Simulation summary

formula	symmetry	system	functional	result	observed
WCoP	Pnma, orthorhombic	(010)-oriented surface, film 7.5 angstroms in thickness	GGA-PBEsol	work function Φ 4.92 eV	-
In3PAsSb	Imm2, orthorhombic	(100)-oriented surface, film 8.9 angstroms in thickness	PBE+D3(BJ)	valence band maximum below the vacuum level 4.69 eV	-
TaMo3S6Se2	P3m1, trigonal	-	PBE+D3(BJ)	density of electronic states g(E) within roughly 0.4 eV on either side of the Fermi level 0.180 states/eV per atom	-
RuCo	R-3m, rhombohedral	(11-20)-oriented surface, film 5.2 angstroms in thickness	r²SCAN	density of electronic states g(E) within roughly 0.2 eV on either side of the Fermi level 1.172 states/eV per atom; spin polarisation near the Fermi level 4.84 %; maximum local spin moment 1.894 Bohr magnetons	-
Cd2CaAs2	P-3m1, trigonal	(11-20)-oriented surface, film 8.7 angstroms in thickness	GGA-PBEsol	mean distance to the closest neighbouring atom 2.721 Å; slab thickness between the outermost nuclei 6.896 Å; minimum interatomic distance 2.654 Å	-
W3Ta	R-3m, rhombohedral	-	EAM (force field)	K0 280 GPa	-
matlockite PbFCl	-	at a (001) biaxial strain of -1.5%	mBJ	computed largest gap near EF 4.731 eV; computed energy separation between the highest filled and lowest empty states 4.731 eV	unstrained PbFCl (P4/nmm): band gap = 5.2 eV (single crystal, reflection spectroscopy)
Si3Ge	Imm2, orthorhombic	(010)-oriented surface, 12.9-Å-thick slab passivated with hydrogen	HSE06@PBE	computed band gap 1.19 eV	-